AcAl₂ in Imma, (103) face
functional: r2SCAN meta-GGA
specific surface energy: 0.88 J/m2

Sc₃AsSe₂ in Immm
functional: r2SCAN meta-GGA
crystallographic density Dx: 4.97 g/cm^3
decomposition energy ΔEd (compound minus competing phases): 6 meV atom⁻¹
cohesive energy: 5.12 eV per atom
density of states at the Fermi energy: 0.49 per eV per atom

Sc5Hf3N8 in R-3m
functional: r2SCAN meta-GGA
shear modulus of elasticity: 184 GPa
tensile modulus: 439 GPa

YCuS₂ in Pnma
functional: r2SCAN+rVV10
crystallographic density Dx: 4.39 g/cm^3
decomposition energy ΔEd (compound minus competing phases): 19 meV atom⁻¹
cohesive energy: 5.27 eV per atom

NaScTe2 in R-3m
functional: r2SCAN+rVV10
crystallographic density Dx: 4.72 g/cm^3
decomposition energy ΔEd (compound minus competing phases): -96 meV atom⁻¹
cohesive energy: 3.99 eV per atom

CuSb₂ in Pnnm
functional: r2SCAN meta-GGA
net magnetization: 0.00 μ_B/atom

Ta₃O in C2/m, (310) face
functional: r2SCAN meta-GGA
specific surface energy: 1.06 J/m2

ScIrTe₄ in P2/m
functional: HSE06 hybrid DFT
calculated Eg: 0.00 eV

Sn₅Sb₆ in R3̄m, (0001) face
functional: RPBE
CO adsorption energy (RPBE): -0.01 eV
COOH adsorption energy (RPBE): -0.13 eV
RPBE adsorption energy difference (CO minus COOH): 0.12 eV

FeCo₄Ga₅ in P4/mmm
functional: r2SCAN meta-GGA
average vacancy-set energy: 0.17 eV

Na4RuIr3Ge4 in P-4m2
functional: r2SCAN meta-GGA
net magnetization: 0.00 μ_B/atom

LiCo3O6 in C2/m
functional: r2SCAN meta-GGA
maximum magnetic moment on an individual atom: 0.76 Bohr magnetons
saturation magnetization: 0.00 T
energetic preference for ferromagnetism over the lowest-lying alternative ordering: -8 meV per magnetic atom

MnHAsO₃ in P3̄1m
functional: r2SCAN+U+rVV10
formation energy: -1.52 eV per atom

LaNbO₄ in P2₁/c
functional: HSE06 hybrid DFT
calculated minimum vertical gap between the valence and conduction bands: 4.83 eV
observed: LaNbO4 (C2/c): optical gap = 4.35 eV (from a fit that allows for excitons, at an unstated temperature, by diffuse reflectance, on a powder)

Hf2Sb in P4/nmm, (112) surface
functional: DFT (PBEsol)
WF: 3.94 eV

Ta₆S in C2/c, (001) face
functional: r2SCAN meta-GGA
WF: 4.08 eV